rhombohedral RbIrSe2 (space group R3m); TM; hole effective mass mh* harmonically averaged over directions 0.935 m0
triclinic GaPSSe3 (space group P1); r²SCAN; hole effective mass mh* harmonically averaged over directions 0.732 m0
CuAu-ordered Ga0.5Al0.5N, at 8 gigapascals; LDA; hole effective mass mh* harmonically averaged over directions 0.567 m0
TiPdGe (space group F-43m); PBEsol; hole effective mass mh* harmonically averaged over directions 0.835 m0; Voigt–Reuss–Hill shear modulus 55.03 GPa; E_VRH 147.1 GPa; C11 193.9 GPa; C12 127.8 GPa
PbB2SO2F2 (space group Cm); rVV10 (remark: doubtful); hole effective mass mh* harmonically averaged over directions 1.014 m0
Ba3O2Te (space group P-3m1); LDA; hole effective mass mh* harmonically averaged over directions 0.525 m0
trigonal Ca2MnI6 (space group P-31m); r²SCAN+rVV10 (remark: doubtful); hole effective mass mh* harmonically averaged over directions 1.083 m0
tetragonal BeHgGeSe4 (space group I-4); r²SCAN; hole effective mass mh* harmonically averaged over directions 0.281 m0
orthorhombic ordered Ge0.2Si0.8C (space group Imm2); LDA (remark: doubtful); hole effective mass mh* harmonically averaged over directions 0.542 m0
tetragonal FrBa2F5 (space group I4/mmm); r²SCAN (remark: doubtful); hole effective mass mh* harmonically averaged over directions 3.948 m0
tetragonal ZnAlBS4 (space group I-4); LDA+U; hole effective mass mh* harmonically averaged over directions 1.028 m0
orthorhombic KAuSe (space group Cmcm); r²SCAN; hole effective mass mh* harmonically averaged over directions 0.810 m0
monoclinic Ba2H2BrCl3 (space group Pm); r²SCAN (remark: doubtful); hole effective mass mh* harmonically averaged over directions 1.590 m0
rhombohedral ZnSb2Se (space group R3m); r²SCAN+D3(BJ) (remark: doubtful: the gap is so narrow that the bands may be inverted); hole effective mass mh* harmonically averaged over directions 0.157 m0
orthorhombic ZnP2 (space group Pna2_1); HSEsol+SOC (remark: doubtful); hole effective mass mh* harmonically averaged over directions 0.399 m0; vs expt.: ZnP2 (P21/c): hole mass = 4.27 m_e (along a, exciton reflectivity and transmission spectra)
Sr2RuTlO6 (space group Fm-3m); r²SCAN (remark: not the ground state; doubtful); hole effective mass mh* harmonically averaged over directions 1.864 m0
trigonal LuZrSbO6 (space group P312); vdW-DF2 (remark: doubtful); hole effective mass mh* harmonically averaged over directions 2.288 m0
orthorhombic InB4N5 (space group Imm2); OFR2; hole effective mass mh* harmonically averaged over directions 1.029 m0
SrPbO2 (space group Pmc21); AK13 (remark: doubtful); hole effective mass mh* harmonically averaged over directions 0.489 m0
NbRuBi (space group F-43m); LDA; hole effective mass mh* harmonically averaged over directions 0.642 m0
MgSc2O4 (space group Cmce); HSE06 (remark: doubtful); hole effective mass mh* harmonically averaged over directions 1.959 m0
cubic TiAuIn (space group F-43m); LAK; hole effective mass mh* harmonically averaged over directions 0.964 m0
triclinic Li2ReBr5Cl (space group P1); r²SCAN+rVV10 (remark: not the ground state; doubtful); hole effective mass mh* harmonically averaged over directions 1.918 m0
orthorhombic MgZn2Sn3O6 (space group Fmm2); PBEsol (remark: doubtful); hole effective mass mh* harmonically averaged over directions 0.769 m0